We ran DFT-PBE on a (110)-oriented Fe2Co surface (#67) (3.5 Å film) and found that its work function is 4.30 eV.

We ran DFT-r2SCAN on an ultrathin sheet of C (#166) (5 layers) (remark: doubtful) and found that its work function is 4.32 eV. In the lab, C (graphene monolayer, P63/mmc) shows a work function of 4.4 eV (monolayer, UPS).

We ran DFT-PBEsol on a (110)-oriented TiMoSi4 surface (#22) (6.0 Å film) and found that its work function is 4.14 eV.

We ran rVV10 on an ultrathin sheet of Hf2Sn2Se3S5 (#8) (2 layers) (remark: doubtful) and found that its work function is 6.31 eV.

When the (010) surface of NbMnP (Pnma) (3.6 Å film) is calculated with DFT-PBEsol, the work function is 4.39 eV.

When the (101) surface of Zr2Si (I4/mcm) (4.1 Å film) is calculated with DFT (LDA), the work function is 3.71 eV.

We ran DFT-PBEsol on a (11-20)-oriented Hf2CH surface (#166) (6.5 Å film) and found that its work function is 3.50 eV.

When a (001)-oriented K2NiF4-type Sr2VO4 surface (18.8 Å film) is calculated with DFT-r2SCAN (remark: doubtful), the work function is 2.03 eV.

We ran DFT (LDA) on an ultrathin sheet of 4Hb-TaSe2 (2 layers) (remark: doubtful) and found that its work function is 5.68 eV.

We ran DFT-r2SCAN on a (100)-oriented LaNiBP surface (#129) (8.1 Å film) and found that its work function is 3.49 eV.

When a (110)-oriented LiFe2ZnAs2 surface (#51) (3.8 Å film) is calculated with DFT-PBEsol (remark: doubtful), the work function is 4.39 eV.

When a sheet of TaMoS4 (Pm) (2 layers) is calculated with DFT-r2SCAN, the work function is 6.15 eV.

When a (11-20)-oriented ThPd2H2 surface (#191) (9.2 Å film) is calculated with r2SCAN+SOC, the work function is 3.86 eV.

When a (11-20)-oriented Hf3NbC4 surface (#166) (8.1 Å film) is calculated with DFT-PBE, the work function is 3.61 eV.

We ran DFT (LDA) on the (110) surface of BeFeCoSi (F-43m) (3.8 Å film) (remark: doubtful) and found that its work function is 5.20 eV.

We ran DFT (LDA) on a (010)-oriented GeSiP2 surface (#8) (5.2 Å film) and found that its work function is 5.13 eV.

We ran DFT-PBEsol on a (100)-oriented YNi2B2C surface (#139) (7.0 Å film) and found that its work function is 4.18 eV.

We ran DFT-PBE on a (0001)-oriented dhcp Co surface (#194) (6.1 Å film) and found that its work function is 4.94 eV. In the lab, Co (hcp, P63/mmc) shows a work function of 5.1 eV ((0001) face, 300 K, photoemission).

When a (100)-oriented Pd5Cu2 surface (#12) (16.4 Å film) is calculated with DFT-PBE, the work function is 4.88 eV.

We ran DFT-r2SCAN on a (110)-oriented B2 MgSc surface (#221) (7.6 Å film) and found that its work function is 3.92 eV.

When the (111) surface of AcH2 (Fm-3m) (6.7 Å film) is calculated with DFT-PBEsol, the work function is 2.30 eV.

When a (0001)-oriented rhombohedral Sb surface (#166) (7.4 Å film) is calculated with PBE+SOC, the work function is 4.26 eV. In experiments on Sb (rhombohedral, R-3m), the work function is 4.55 eV.

When a sheet of Zr2Se3Te (Cm) (2 layers) is calculated with DFT-PBE, the work function is 5.03 eV.

We ran DFT-PBEsol on a (11-20)-oriented CaAl2Si2 surface (#164) (6.2 Å film) and found that its work function is 4.22 eV.